Simulation summary

formula & symmetry & functional & remark & result & experimental value \\
\hline
rhombohedral AcWN$_3$ & R3m & DFT (r2SCAN) & - & average volume per atom 14 Å3/atom & - \\
rhombohedral KZr$_{10}$O$_2$N$_9$ & R-3m & DFT (r2SCAN) & - & average volume per atom 12 Å3/atom & - \\
monoclinic W$_3$Te$_2$S$_4$ & C2 & an optimally tuned hybrid (PBE-based, with a spin-orbit correction) & - & calculated optimally tuned hybrid-functional separation between the lowest direct gap and the fundamental gap 0.23 eV & - \\
NiS & P42/m & DFT (r2SCAN) & - & calculated band gap 0.0 eV & NiS (hexagonal NiAs-type, low-temperature phase, P63/mmc): band gap 0.15 eV (single crystal, optical reflectivity) \\
orthorhombic WSb$_2$O$_8$ & Cmcm & hybrid DFT (HSE06) & - & calculated band gap 2.4 eV & - \\
trigonal Mg$_3$HfSn$_4$I$_{18}$ & P3 & hybrid DFT (HSE06) & - & average volume per atom 45 Å3/atom & - \\
hexagonal vanadium arsenide & P6$_3$/mmc & r2SCAN+rVV10 & - & average volume per atom 16 Å3/atom & - \\
Mg2Hg8SeS9 & C2 & r2SCAN+rVV10 & - & G 18 GPa; elastic modulus 46 GPa & - \\
orthorhombic Mn$_2$GaO$_6$ & Pnnm & DFT (r2SCAN) & - & compression modulus 214 GPa & - \\
orthorhombic ordered Na$_{0.5}$Li$_{0.5}$SnN(011) & Pmn2$_1$ & r2SCAN+rVV10 & may be polar & surface energy γ 0.8 J/m^2 & - \\
rhombohedral CuAlF$_6$ & R-3 & DFT (r2SCAN) & - & heat of formation -2.7 eV per atom & - \\
tetragonal sodium disilicate & I-4c2 & DFT (r2SCAN) & - & total magnetic moment per atom 0.0 Bohr magnetons per atom & - \\
monoclinic Bi$_3$SbS$_6$ & Pm & r2SCAN+rVV10 & - & heat of formation -0.4 eV per atom & - \\
cubic U$_3$Au$_3$Sn$_4$ & I-43d & DFT (r2SCAN) & - & calculated density 11.86 g/cm3; energy relative to the most stable decomposition products -16 meV per atom; E$_{coh}$ 4.38 eV per atom; Fermi-level density of states 0.59 per eV per atom & - \\
triclinic AgAlSi$_3$O$_8$ & P-1 & hybrid DFT (HSE06) & - & total magnetic moment per atom 0.0 Bohr magnetons per atom & - \\
orthorhombic Pd$_2$AlO$_6$ & Pbcn & DFT (r2SCAN) & - & G 111 GPa; elastic modulus 283 GPa & - \\
Bergman phase Mg$_8$Zn$_9$Al$_3$(100) & - & RPBE & - & chlorine adsorption energy calculated with the RPBE functional -1.56 eV; RPBE adsorption energy of OH -1.33 eV; RPBE ΔΔE_ads (Cl − OH) -0.23 eV & - \\
LuVO3 & Pnma & DFT (r2SCAN) & - & average volume per atom 11 Å3/atom & - \\
tetragonal B$_5$AsP$_4$(101) & I-4 & r2SCAN+rVV10 & - & surface energy γ 2.3 J/m^2 & - \\
orthorhombic KGdH$_4$ & Pnma & hybrid DFT (HSE06) & - & calculated smallest valence-to-conduction band separation at the same k-point 4.16 eV & - \\
LaTa3N6 & P21/m & hybrid DFT (HSE06) & - & calculated band gap 1.5 eV & - \\
tetragonal ordered Rb$_{0.5}$K$_{0.5}$GaO$_2$ & I-4 & hybrid DFT (HSE06) & - & calculated smallest valence-to-conduction band separation at the same k-point 4.84 eV; calculated band gap in the presence of spin-orbit coupling 4.81 eV; calculated density 4.29 g/cm3; energy relative to the most stable decomposition products 6 meV per atom & - \\
Ba16InZr3O24 & P1 & r2SCAN0 & - & heat of formation -2.9 eV per atom & - \\
orthorhombic TaPt$_2$(100) & Cmcm & DFT (r2SCAN) & - & surface energy γ 2.4 J/m^2 & - \\